First-principles data

| Crystal | Space group | observed | Method | Atomic volume [Å3/atom] |
|---|---|---|---|---|
| Tb3YS6 | R-3 | - | r2SCAN+rVV10 | 25.7 |
| Ir3Te4S2 | #12 | - | DFT-r2SCAN | 21.6 |
| V12Si3P | #47 | - | DFT-r2SCAN | 12.6 |
| NiRh2InC | #123 | - | DFT-r2SCAN | 12.9 |
| Ca2SiO4 | #11 | Ca2SiO4 (P21/c): volume 12.36 Å³/atom (diffraction) | DFT-r2SCAN | 13.1 |
| Ni2Ge | #194 | - | DFT-r2SCAN | 11.5 |
| LaY2Ga | #123 | - | DFT-r2SCAN | 28.9 |
| Zr3Ag2Zn4 | #164 | - | DFT-r2SCAN | 17.5 |